Calculated properties

| Formula | Space group | Case | Functional | Remark | Result | expt. |
|---|---|---|---|---|---|---|
| RuPd7 | Fm-3m | - | GGA-PBEsol | - | lattice constant a 7.719 Å | - |
| rocksalt SnAs | No. 225 | (110)-oriented surface, thickness t = 4.0 Å | GGA-PBEsol | - | density of states within about 0.2 eV of the Fermi level 0.788 states/eV per atom | - |
| Sc$_{3}$CAs | No. 63 | - | GGA-PBEsol | - | volume 16.8 Å³ per atom | - |
| Co2NiAl3 | P3m1 | (11-20) surface, 5.4 Å film | GGA-PBEsol | - | density of states within about 0.2 eV of the Fermi level 0.747 states/eV per atom; spin polarisation near the Fermi level -32.69 %; largest spin moment on one atom 1.611 μB | - |
| LiMg3Rh4Zn4 | Cm | - | HSE | doubtful: it includes the strain energy of another functional's geometry | energy of formation -0.48 eV per atom | - |
| LiBa$_{2}$GaS$_{4}$ | No. 11 | Br on the S site (site 1 of 3), sublattice concentration 1/16 | DD-PBE0 | doubtful | calculated widest gap near the Fermi level 1.641 eV | undoped LiBa2GaS4 (P21/m): band gap 3.54 eV (diffuse reflectance) |
| Sc$_{6}$ZnSe$_{5}$ | No. 12 | (010)-oriented surface, thickness t = 17.2 Å | GGA-PBEsol | - | surface energy 0.99 J/m² | - |
| LaPtAuGa$_{2}$ | No. 67 | - | GGA-PBEsol | - | lattice constant a 6.182 Å; lattice constant b 6.191 Å; lattice constant c 10.32 Å | - |
| YTaN$_{2}$O | No. 26 | - | r²SCAN | - | volume 12.3 Å³ per atom | - |
| MnHfF$_{6}$ | No. 148 | (10$\bar{1}$0)-oriented surface, thickness t = 8.3 Å | PBEsol+U | - | largest spin moment on one atom 4.721 μB | - |
| Zr3S2Se4 | C2/m | - | GLLB-SC | doubtful | mean electron mass 0.55 electron masses | - |
| CdZn4S5 | Cm | neutral H interstitial, 30-atom cell, from the pure elements | r²SCAN | - | defect formation energy 2.52 eV | - |